{"formula": "ordered CaPtSi₀.₇₅Ge₀.₂₅", "sg": "R3", "xc": "SevenNet-l3i5 (machine-learned potential)", "VRH shear modulus G [GPa]": 7.03, "Young's modulus E in the Hill approximation [GPa]": 20.47, "largest normal-mode wavenumber at the simulation cell's Brillouin-zone center [cm-1]": 416.6, "ΔE_mix vs. P213 CaPtSi and P213 CaPtGe [meV per atom]": -3.221, "Voigt-Reuss-Hill Poisson ratio ν_VRH": 0.456, "polycrystalline longitudinal sound velocity [km s⁻¹]": 3.561}
{"formula": "Bi₂Se₂Te", "sg": "C2/m", "xc": "r²SCAN+D3(BJ)", "cell volume per atom [Å³ per atom]": 31, "experimental value": "Bi2Se2Te (R-3m): volume = 29.43 Å³/atom (diffraction)"}